vdW-DF2 run on half-Heusler TiNiSn in F-43m finished: longitudinal speed of sound = 5.12 km/s, transverse speed of sound = 2.84 km/s, Debye temperature = 355 K; vs experiment: Debye temperature 417 K (calorimetric, low-temperature specific heat)
r²SCAN+D3 run on Al20Ti2La in No. 227 finished: longitudinal speed of sound = 7.60 km/s, transverse speed of sound = 4.65 km/s, Debye temperature = 596 K
optB88-vdW run on beta-GaS in No. 194 finished: longitudinal speed of sound = 4.04 km/s, transverse speed of sound = 2.36 km/s, Debye temperature = 256 K; vs experiment: Debye temperature 215 K (hexagonal)
SCAN run on hcp Cd finished: longitudinal speed of sound = 3.14 km/s, transverse speed of sound = 1.69 km/s, Debye temperature = 192 K; vs experiment: longitudinal speed of sound 2.78 km/s (bulk (plate) velocity), transverse speed of sound 1500 m/s (from measured elastic properties), Debye temperature 168 K (calorimetric, heat capacity Debye fit)
OFR2 run on FeSi2 in Cmce finished: longitudinal speed of sound = 8.67 km/s, transverse speed of sound = 5.25 km/s, Debye temperature = 750 K; vs experiment: Debye temperature 618 K (beta, from Mössbauer f-factor, 300-850 K, Mössbauer spectroscopy)
DFT (LDA) run on AlB2-type TaB2 finished: longitudinal speed of sound = 7.04 km/s, transverse speed of sound = 4.18 km/s, Debye temperature = 664 K; vs experiment: Debye temperature 545 K
revPBE run on NbFeSb in F-43m finished: longitudinal speed of sound = 5.61 km/s, transverse speed of sound = 3.05 km/s, Debye temperature = 386 K; vs experiment: Debye temperature 375 K (polycrystal, calorimetric, C/T vs T² fit below 11 K)
OFR2 run on spinel Cr2FeS4 finished: longitudinal speed of sound = 5.97 km/s, transverse speed of sound = 3.16 km/s, Debye temperature = 408 K; vs experiment: Debye temperature 250 K (cubic spinel, Moessbauer Debye temperature, Moessbauer spectroscopy)
optB86b-vdW run on monoclinic Al13Fe4 finished: longitudinal speed of sound = 7.60 km/s, transverse speed of sound = 4.43 km/s, Debye temperature = 603 K
optB88-vdW run on rock-salt RbBr finished: longitudinal speed of sound = 2.72 km/s, transverse speed of sound = 1.46 km/s, Debye temperature = 131 K; vs experiment: longitudinal speed of sound 2.58 km/s (B1, polycrystal), transverse speed of sound 1.403 km/s (isotropic speed), Debye temperature 136 K (NaCl structure, 298 K, from elastic constants, from room-temperature elastic constants)
DFT-r2SCAN run on CsCl-type CsBr in Pm-3m finished: longitudinal speed of sound = 2.53 km/s, transverse speed of sound = 1.46 km/s; vs experiment: longitudinal speed of sound 2.478 km/s (CsCl type, single crystal, 298 K, Hill average of single-crystal constants, ultrasonic pulse), transverse speed of sound 1.413 km/s (CsCl type, single crystal, 286 K, Hill average of single-crystal constants, ultrasonic pulse)
revPBE run on IrBaO3 in No. 221 finished: longitudinal speed of sound = 4.92 km/s, transverse speed of sound = 2.43 km/s, Debye temperature = 338 K; vs experiment: IrBaO3 (3C): Debye temperature 335 K (calorimetric, low-temperature specific heat)
rev-vdW-DF2 run on cubic SnBaO3 in No. 221 finished: longitudinal speed of sound = 6.19 km/s, transverse speed of sound = 3.67 km/s, Debye temperature = 499 K; vs experiment: longitudinal speed of sound 6.37 km/s (at 95% of full density, at room temperature, by ultrasonic pulse-echo, on a polycrystal), transverse speed of sound 3.81 km/s (at 95% of the theoretical density, at room temperature, by ultrasonic pulse-echo, on a sintered polycrystal), Debye temperature 522 K (cubic, ceramic, from elastic constants, about 95% dense, ultrasonic pulse-echo)
RPBE run on Ir finished: longitudinal speed of sound = 5.33 km/s, transverse speed of sound = 3.13 km/s, Debye temperature = 421 K; vs experiment: longitudinal speed of sound 5380 m/s, or 5.38 km/s (fcc, 293 K), transverse speed of sound 3050 m/s (fcc), Debye temperature 420 K (low-temperature value)
DFT-PBEsol run on karelianite (V2O3) finished: longitudinal speed of sound = 8.85 km/s, transverse speed of sound = 4.78 km/s, Debye temperature = 747 K; vs experiment: longitudinal speed of sound 7.517 km/s (α-Al2O3 type (trigonal), single crystal, 273 K, Hill average, ultrasonic pulse), transverse speed of sound 4.058 km/s (α-Al2O3 type (trigonal), single crystal, 273 K, Hill average, ultrasonic pulse), Debye temperature 625.2 K (α-Al2O3 type (trigonal), single crystal, 298 K, from elastic constants, from Hill average moduli, ultrasonic pulse)
DFT-r2SCAN run on Re2Cd2O7 in No. 227 finished: longitudinal speed of sound = 5.82 km/s, transverse speed of sound = 3.19 km/s, Debye temperature = 460 K; vs experiment: Debye temperature 458 K
PBE+D3 run on α-SnS in No. 62 finished: longitudinal speed of sound = 3.62 km/s, transverse speed of sound = 2.14 km/s, Debye temperature = 241 K; vs experiment: longitudinal speed of sound 3715 m/s, or 3.715 km/s (ultrasonic pulse echo), transverse speed of sound 1701 m/s, or 1.701 km/s (ultrasonic pulse echo), Debye temperature 270 K (orthorhombic, 80 K)
MS2 run on InHf2C MAX phase finished: longitudinal speed of sound = 4.89 km/s, transverse speed of sound = 2.95 km/s, Debye temperature = 375 K; vs experiment: Debye temperature 330 K (211 MAX phase, calorimetric)
DFT-r2SCAN run on AgGdGe in No. 189 finished: longitudinal speed of sound = 4.22 km/s, transverse speed of sound = 2.44 km/s, Debye temperature = 291 K
DFT-r2SCAN run on C40 VSi2 in P6422 finished: longitudinal speed of sound = 9.24 km/s, transverse speed of sound = 5.86 km/s, Debye temperature = 826 K; vs experiment: longitudinal speed of sound 8.757 km/s (ultrasonic), transverse speed of sound 5.54 km/s (by ultrasonic measurement), Debye temperature 660 K (calorimetric, low-temperature specific heat)
LAK run on 1T-HfTe2 in P-3m1 finished: longitudinal speed of sound = 2.45 km/s, transverse speed of sound = 1.45 km/s, Debye temperature = 133 K
vdW-DF3-opt2 run on filled skutterudite Fe4CaSb12 finished: longitudinal speed of sound = 4.52 km/s, transverse speed of sound = 2.58 km/s, Debye temperature = 299 K
revTPSS run on Ni3S2 in R32 finished: longitudinal speed of sound = 6.03 km/s, transverse speed of sound = 3.15 km/s, Debye temperature = 444 K
BLYP run on α-Sm finished: longitudinal speed of sound = 2.98 km/s, transverse speed of sound = 1.70 km/s, Debye temperature = 171 K; vs experiment: longitudinal speed of sound 2.89 km/s, transverse speed of sound 1.64 km/s, Debye temperature 169 K (compiled low-temperature limit)